{"formula": "Sb2VMoO8", "sg": "Pc", "xc": "PBE+U", "magnetic moment [μ_B/atom]": 0.2}
{"formula": "PbMgCa2Ge2", "sg": "P-4m2", "xc": "r2SCAN", "remark": "doubtful: it includes the strain energy of another functional's geometry", "E_f [eV per atom]": -0.3}
{"formula": "Cu2HfWO6", "sg": "R-3", "xc": "mBJ", "calculated E_g [eV]": 0.6}
{"formula": "CdPbSe2", "sg": "P-6m2", "xc": "rev-vdW-DF2", "crystal density [g cm⁻³]": 5.687, "mean nearest-neighbour distance [Å]": 2.726, "cell parameter a [Å]": 4.319, "unit-cell edge length c [Å]": 17.26, "average distance from the Cd site to its 3 nearest neighbors [Å]": 2.588}
{"formula": "double perovskite MnCoY2O6", "xc": "PBE+U", "largest local magnetic moment (spin contribution) [μ_B]": 3.260}
{"formula": "TiTaN2", "sg": "P4/mmm", "case": "(001)-plane biaxial strain: +2.4%", "xc": "LDA", "remark": "doubtful", "energy relative to the unstrained structure [meV per atom]": 27.80}
{"formula": "ordered W0.5Mo0.5Se2", "case": "sheet, biaxial in-plane strain ε = +2%", "xc": "HSE06", "calculated E_g (direct) [eV]": 1.741}
{"formula": "Zr3Fe4Sb2", "sg": "P-62m", "case": "at 6 GPa", "xc": "LDA", "near-Fermi-level density of states (DOS, window half-width ≈ 0.2 eV) [states/eV per atom]": 0.776}
{"formula": "ordered Mg0.5Zn0.5Te", "sg": "R3m", "case": "[11-20] axis strained uniaxially by -1%", "xc": "vdW-DF-cx", "energy relative to the unstrained structure [meV per atom]": 0.482, "applied uniaxial stress (σ > 0 for tension) [GPa]": -0.448}
{"formula": "ordered Cd0.5Zn0.5Se", "sg": "R-3m", "xc": "PBEsol", "remark": "without LO-TO splitting", "highest-frequency Γ mode without LO–TO splitting [cm-1]": 166}
{"formula": "NbTaTi2O8", "sg": "C2/m", "xc": "PBE+U", "near-Fermi-level density of states (DOS, window half-width ≈ 0.4 eV) [states/eV per atom]": 0.504, "spin polarization near the Fermi level [%]": 25.96, "largest local magnetic moment (spin contribution) [μ_B]": 0.233}
{"formula": "Ge3Hf3N8", "sg": "P-6", "xc": "PET-OMat-S (machine-learned potential)", "V/N [A^3/atom]": 15}
{"formula": "L12 Pb3La", "case": "(001)-plane biaxial strain: +2%", "xc": "PET-OMAD-S (machine-learned potential)", "V/N [A^3/atom]": 30, "experiment": "unstrained Pb3La (Pm-3m): volume 30.16 Å³/atom (diffraction)"}
{"formula": "PbMg2AsBr3", "sg": "P4/mmm", "case": "lattice fixed to that of Mg2PbPBr3", "xc": "PBE", "near-Fermi-level density of states (DOS, window half-width ≈ 0.2 eV) [states/eV per atom]": 0.135}
{"formula": "L10 GaTi", "sg": "P4/mmm", "xc": "LDA", "V/N [A^3/atom]": 15}
{"formula": "Al4PAs3", "sg": "Cm", "xc": "PBEsol", "static dielectric constant ε_0": 11}
{"formula": "Fe2Se3O9", "sg": "P63/m", "case": "+3% uniaxial strain along [0001], other dimensions held", "xc": "r2SCAN", "remark": "not the ground state", "largest local magnetic moment (spin contribution) [μ_B]": 4.120, "energy relative to the unstrained structure [meV per atom]": 3.931, "applied uniaxial stress (σ > 0 for tension) [GPa]": 3.364}
{"formula": "AgCsCl2", "sg": "Cmcm", "xc": "PBEsol", "calculated E_g [eV]": 2.2, "experiment": "optical gap 4.38 eV (powder, indirect, microcrystals grown with NaCl additive (Na/Ag = 0.5), Tauc plot)"}
{"formula": "Au5Ca", "sg": "P6/mmm", "case": "lattice fixed to that of BaAu5", "xc": "PBEsol", "mean nearest-neighbour distance [Å]": 2.885, "average distance from the Ca site to its 18 nearest neighbors [Å]": 3.530}
{"formula": "GeSi2N4", "sg": "Pm", "case": "(100)-plane biaxial strain: -1%", "xc": "PBEsol", "mean in-plane stress σ_∥ (positive = tensile) [GPa]": -4.181}
{"formula": "FeAs", "sg": "P63/mmc", "xc": "PBEsol", "V/N [A^3/atom]": 14, "experiment": "FeAs (Pnma): volume 13.81 Å³/atom (diffraction)"}
{"formula": "AlB3N4", "sg": "Imm2", "xc": "LDA", "calculated E_g (direct) [eV]": 2.722}
{"formula": "Pb2Cd3S4Se", "sg": "Imm2", "case": "-0.75% biaxial strain in the (001) plane", "xc": "PET-MAD-S 1.6+D3(BJ) (machine-learned potential)", "energy relative to the unstrained structure [meV per atom]": 0.279, "mean in-plane stress σ_∥ (positive = tensile) [GPa]": -0.207}
{"formula": "Mg2WB6", "sg": "P6/mmm", "case": "+2% biaxial strain in the (0001) plane", "xc": "PBEsol", "V/N [A^3/atom]": 9}
{"formula": "In3PAs2", "sg": "P3m1", "xc": "SevenNet-0 (machine-learned potential)", "V/N [A^3/atom]": 28}
{"formula": "ordered Ge0.5Si0.5O2", "sg": "Cmmm", "xc": "rigid-ion Morse (force field)", "V/N [A^3/atom]": 9}
{"formula": "MgPd3", "sg": "Cmmm", "xc": "vdW-DF-C09", "remark": "doubtful: the average over energy may be far from the value at the Fermi level itself, and can even change the other way", "near-Fermi-level density of states (DOS, window half-width ≈ 0.2 eV) [states/eV per atom]": 0.645, "⟨v_F⟩ [10⁵ m/s]": 4.363}
{"formula": "SiGe", "sg": "Pmma", "case": "+2.4% biaxial strain in the (100) plane", "xc": "MACE-MPA-0 (machine-learned potential)", "V/N [A^3/atom]": 22}
{"formula": "RuSrO3", "sg": "P4/mbm", "xc": "PBEsol", "cell parameter a [Å]": 5.489, "unit-cell edge length c [Å]": 3.951, "crystal density [g cm⁻³]": 6.602, "mean nearest-neighbour distance [Å]": 2.086, "experiment": "RuSrO3 (orthorhombic, Pnma): density 6.484 g/cm³"}
{"formula": "MoSeTe", "sg": "P-6m2", "xc": "PBE", "calculated E_g [eV]": 0.6}
{"formula": "tetragonal perovskite TiBaO3", "xc": "SevenNet-0 (machine-learned potential)", "remark": "without LO-TO splitting", "highest-frequency Γ mode without LO–TO splitting [cm-1]": 600, "experiment": "highest zone-centre phonon 519 cm⁻¹ (polycrystal, Raman)"}
{"formula": "MoSSe", "sg": "P-6m2", "xc": "GW (G0W0@PBE)", "remark": "doubtful", "calculated E_g (direct) [eV]": 1.298}